First-principles data

Ga4SnSb2Te [I-42m], interstitial Br; r²SCAN+rVV10, against HSE06's band edges; depth of the donor charge transition level from the CBM: 0.02 eV; acceptor CTL w.r.t. VBM: 0.77 eV; trap depth of the deepest defect level, relative to the nearest band edge: 0.02 eV
Cd2Si2BiP3 [C2]; r²SCAN+rVV10; crystal density: 5.15 g cm⁻³; ΔE vs. competing phases: 112 meV atom⁻¹; energy of cohesion: 3.28 eV atom⁻¹
trigonal Mn$_{6}$Co$_{5}$Ga(01$\bar{1}$4) surface [P3m1]; r2SCAN meta-GGA; surface energy per unit area: 2.2 J m-2
tetragonal CaPd$_{2}$P$_{2}$ [I4/mmm]; r2SCAN meta-GGA; heat of formation: -0.9 eV atom⁻¹
hexagonal Ti$_{2}$Ni$_{3}$Be [P6$_{3}$/mmc]; r2SCAN meta-GGA; root mean square Fermi velocity: 2.46 10⁵ m/s; plasma frequency for light polarized along a: 3.21 eV; b-axis plasma energy ħω_p: 3.21 eV; intraband plasma frequency for c-axis polarisation: 4.28 eV
orthorhombic Zr$_{2}$Au$_{3}$Al$_{5}$ [Cmc2$_{1}$]; r²SCAN+rVV10; crystal density: 8.63 g cm⁻³; ΔE vs. competing phases: 14 meV atom⁻¹; energy of cohesion: 4.79 eV atom⁻¹; density of states at the Fermi level: 0.26 per eV per atom
Sr2Zn3Ge [Fmmm]; r²SCAN+rVV10; magnetic moment: 0.0 Bohr magnetons per atom
Ti6BN3 [P21/m], neutral N vacancy; r2SCAN meta-GGA; change in total cell magnetization due to one vacancy: 0.00 μB
orthorhombic SrAuIn(100) surface [Pnma]; r2SCAN meta-GGA; work function Φ: 2.5 eV
Sr3SbBO3 [P63/mmc]; r²SCAN+U ΔSCF, scaled to measurement; predicted lowest 4f → 5d excitation energy of Eu²⁺: 2.37 eV
cubic Ce$_{2}$Rh$_{6}$Be [Fm$\bar{3}$m]; r2SCAN meta-GGA; elongation of the Wulff shape: 1; Wulff shape flatness: 1; Wulff-averaged surface energy: 1.846 J m-2; formation energy at a particle size of 5 nm: -0.483 eV atom⁻¹; ECS sphericity: 0.97
orthorhombic SrHfO$_{3}$ [Pnma]; r2SCAN meta-GGA; computed smallest valence-to-conduction band separation at the same k-point: 4.78 eV; vs observed: SrHfO3 (Pnma): band gap 6.1 eV (film, spectroscopic ellipsometry)
tetragonal SrAg$_{2}$GeSe$_{4}$ [I$\bar{4}$]; HSE06 hybrid DFT; computed smallest valence-to-conduction band separation at the same k-point: 1.74 eV; computed fundamental gap including spin–orbit effects: 1.61 eV; crystal density: 4.88 g cm⁻³; ΔE vs. competing phases: 86 meV atom⁻¹
rhombohedral ordered Mg$_{0.5}$Hg$_{0.5}$Te [R3m]; HSE06+D3; heat of formation: -0.6 eV atom⁻¹
monoclinic SrPd$_{3}$P$_{2}$ [C2/m]; r2SCAN meta-GGA; volume: 17 Å³/atom
monoclinic ScIn$_{7}$Si$_{8}$O$_{28}$ [C2]; r²SCANh; magnetic moment: 0.0 Bohr magnetons per atom